Computed values

| crystal | symmetry | system | theory | volume [A^3/atom] | experiment |
|---|---|---|---|---|---|
| CrNiTe2 | P-3m1, No. 164 | -1.5% [11-20] uniaxial strain | SevenNet-0 (machine-learned potential) | 20.9 | - |
| Cs2TiF6 | P-3m1, No. 164 | -0.75% (0001) biaxial strain | PET-OMat-S+D3(BJ) (machine-learned potential) | 18.7 | unstrained Cs2TiF6 (P-3m1): volume = 18.59 Å³/atom (295 K, diffraction) |